Computed values

DFT-r2SCAN predicts that Th2H2Se [No. 164] has a shear modulus of 24.1 GPa and a Young's modulus of 66.7 GPa.
DFT-PBE predicts that HfScSi [No. 69] has a net moment of 0.00 μB per atom.
r²SCAN+rVV10 gives Pd2Se3S [P-3m1] a volume of 19.3 Å³ per atom.
DFT-r2SCAN gives VTiO4 [No. 8] a net moment of 0.17 μB per atom.
Measurements on SrBr2 (P4/n) find a density of 4.21 g/cm³ and a cohesive energy of 264.7 kcal/mol. DFT-r2SCAN gives SrBr2 [No. 12] a density of 3.84 g/cm³ and a cohesive energy of 3.89 eV/atom.
r²SCAN+rVV10 gives B3Se2S3I4 [No. 6] (spin polarisation off) an energy of formation of -0.23 eV per atom.
DFT-PBE gives LiGaSi [F-43m] a density of 3.38 g/cm³, an energy above competing phases of 14 meV/atom and a cohesive energy of 3.13 eV/atom.
Measurements on Fe3Se4 (monoclinic, pseudo NiAs type, C2/m) find a density of 6.52 g/cm³ (powder, 293 K, X-ray density from cell, neutron diffraction). DFT-r2SCAN predicts that Fe3Se4 [No. 121] has a density of 4.86 g/cm³ and a cohesive energy of 3.77 eV/atom.
In experiments on Sn (gray, Fd-3m), the formation enthalpy is -0.5 kcal/mol (298 K). DFT-r2SCAN gives Sn [No. 12] an energy of formation of 0.07 eV per atom.
DFT-PBE predicts that Ta4B2O13 [No. 5] has a density of 5.67 g/cm³, an energy above competing phases of 44 meV/atom and a cohesive energy of 7.20 eV/atom.
DFT-r2SCAN gives LaMnRuGe2 [P4/nmm] an energy of formation of -0.71 eV per atom.
r²SCAN+rVV10 predicts that BeHgF4 [No. 141] has a density of 6.38 g/cm³, an energy above competing phases of 21 meV/atom and a cohesive energy of 3.93 eV/atom.
DFT-r2SCAN predicts that Li4Co3Cr2O10 [R-3m] has an energy of formation of -1.93 eV per atom.
DFT-r2SCAN predicts that SnCuY2Sb4 [No. 121] has a volume of 25.8 Å³ per atom.
As measured, NaSbS2 (P-1) has a volume of 23.95 Å³/atom (diffraction). r²SCAN+rVV10 predicts that NaSbS2 [No. 14] has a volume of 23.4 Å³ per atom.
DFT-r2SCAN predicts that NiK3Ge5 [No. 155] has a net moment of 0.00 μB per atom.